{"formula": "Ag3HfF7", "sg": "R3m, No. 160", "xc": "revTPSS", "absorption edge at α = 10 μm⁻¹ [eV]": 2.897, "R at 589 nm [%]": 10.75, "n(589 nm)": 1.960, "Im(ñ) at 589 nm": 0.152, "n(193 nm)": 1.808, "Im(ñ) at 193 nm": 0.452}
{"formula": "BaSr2CaS4", "sg": "Cmmm, No. 65", "xc": "DFT-r2SCAN", "V/N [Å3/atom]": 27.8}
{"formula": "Ba2Cu2Cr2TeS5", "sg": "Pm, No. 6", "xc": "DFT-r2SCAN", "formation energy per atom [eV per atom]": -1.22}
{"formula": "MoNi3", "sg": "Pmmn", "xc": "EAM (force field)", "remark": "doubtful: it relaxed to a cell whose proportions differ from the given one's by over 8%", "V/N [Å3/atom]": 12.0, "observed": "volume 11.90 Å³/atom (diffraction)"}